First-principles data

At the optB88-vdW level, the Au-Mg-Cu compound Au6MgCu7 [Amm2, No. 38] shows a calculated bandgap of 0.00 eV.
At the HSE06 level, the (001) surface of VSiO3 [C2/c] (9.9 Å film) (remark: not the ground state) shows a calculated bandgap of 0.22 eV.
According to HSEsol, the (11-20) surface of zinc molybdenum nitride (ZnMoN2) [P6_3mc, No. 186] (slab thickness = 5.8 Å) has a calculated bandgap of 0.50 eV.
According to HISS, the (0001) surface of Ti6Bi2N [P-3m1] (19.2 Å film) has a calculated bandgap of 0.00 eV.
At the HISS level, the (0 0 1) surface of perovskite calcium metaplumbate (slab thickness = 5.7 Å) shows a calculated bandgap of 2.80 eV.
According to HSE06, lanthanum cobalt nickel oxide (La2CoNiO6) [R-3, No. 148] has a calculated bandgap of 1.24 eV.
At the SCAN+rVV10 level, a (001) film of NiGaO3 (about 9 Å thick ({0001} on the underlying hexagonal axes), with Sc for the outermost Ga) shows a calculated bandgap of 0.44 eV.
At the HSEsol level, a two-dimensional structure of ordered MoSSe0.5Te0.5 [Cm, No. 8] (2 ML) shows a calculated bandgap of 1.31 eV.
At the HSEsol level, Hg6ZnCdTe8 [P1] shows a calculated bandgap of 0.19 eV.
At the HSE06 level, the (11-20) surface of BaO6PdSb [P312, No. 149] (slab thickness = 10.5 Å) shows a calculated bandgap of 0.42 eV.
According to HSEsol, the (1 0 0) surface of strontium ruthenium iridium silicide (SrRuIrSi2) [I-4m2, No. 119] (slab thickness = 6.2 Å) has a calculated bandgap of 0.00 eV.
According to r²SCAN, the (100) surface of Pt4ZnAl3 [I4/mmm] (10.0 Å film) has a calculated bandgap of 0.00 eV.
At the LDA level, a (110) film of ZrO2 (about 7 Å thick, with Se for the outermost O) (remark: doubtful: the gap is so narrow that the bands may be crossed or inverted) shows a calculated bandgap of 0.06 eV.
At the WC level, the (0 0 1) surface of W-Ru compound WRu2 [I4_1/amd, No. 141] (slab thickness = 5.9 Å) shows a calculated bandgap of 0.00 eV.
At the PBEsol+D3(BJ) level, the (0 1 0) surface of sodium aluminum selenide (NaAlSe2) [C2/c, No. 15] (slab thickness = 13.2 Å) shows a calculated bandgap of 2.69 eV.
At the PBEsol level, the (100) surface of In3Al2P5 [C2] (13.5 Å film) shows a calculated bandgap of 0.55 eV. Measurements on In3Al2P5 (alloy, P63mc) find a band gap of 2.23 eV (nanostructure, 300 K, photoluminescence).
At the optB88-vdW level, tungsten molybdenum germanide (WMo2Ge6) [Immm, No. 71] shows a calculated bandgap of 0.00 eV.
At the r²SCAN level, the (11-20) surface of tantalum ruthenium germanide (TaRuGe) [P-6m2, No. 187] (slab thickness = 8.5 Å) shows a calculated bandgap of 0.00 eV.
According to HSE06, the (1 1 0) surface of rubidium sodium ruthenium fluoride (Rb2NaRuF6) [Fm-3m, No. 225] (slab thickness = 9.0 Å) has a calculated bandgap of 2.11 eV.
According to HSEsol, the Ta-Au compound Ta5Au [Cmmm, No. 65] has a calculated bandgap of 0.00 eV.
According to PBEsol, the Ir-Rh-Sn compound Ir3Rh5Sn4 [Pm, No. 6] has a calculated bandgap of 0.00 eV.
At the BEEF-vdW level, the (001) surface of ScGe2 [Cmcm] (9.4 Å film) shows a calculated bandgap of 0.00 eV. In the lab, bulk ScGe2 (Cmcm) shows a band gap of 0 eV (a metal, no gap).
According to SG4, the (1 0 0) surface of tantalum niobium carbide (TaNb2C3) [P4/nmm, No. 129] (slab thickness = 7.9 Å) has a calculated bandgap of 0.00 eV.
At the HSE06 level, the (1 0 1) surface of La-Ga compound La9Ga4 [I4/m, No. 87] (slab thickness = 9.3 Å) shows a calculated bandgap of 0.00 eV.
According to HSE12s+SOC, the (1 0 0) surface of barium gallium tin arsenide (Ba2GaSnAs) [P2_1/m, No. 11] (slab thickness = 22.6 Å) has a calculated bandgap of 0.19 eV.
According to r²SCAN, the (0 1 0) surface of InPd2RhSn2Y3 [Amm2, No. 38] (slab thickness = 19.9 Å) has a calculated bandgap of 0.00 eV.
According to HSE12s+SOC, the (1 0 0) surface of strontium hafnium sulfide (Sr2HfS4) [Pbam, No. 55] (slab thickness = 7.3 Å) has a calculated bandgap of 2.14 eV.
At the HSE06 level, the (10-10) surface of Mg-Y-Pd compound MgYPd [P-62m, No. 189] (slab thickness = 6.4 Å) shows a calculated bandgap of 0.00 eV.
According to PBEsol, the (0 1 0) surface of calcium yttrium copper telluride (CaYCuTe3) [P2_1/m, No. 11] (slab thickness = 8.4 Å) has a calculated bandgap of 1.23 eV.
According to HSE06, the (110) surface of In2AlP3 [Cmc21] (11.9 Å film) has a calculated bandgap of 2.37 eV.
At the WC level, the Ni-Cu-Ga compound Ni3Cu2Ga [C2/m, No. 12] shows a calculated bandgap of 0.00 eV.
At the HSE06 level, ordered Al2Sn0.5Si0.5Te [I-4, No. 82] shows a calculated bandgap of 1.56 eV.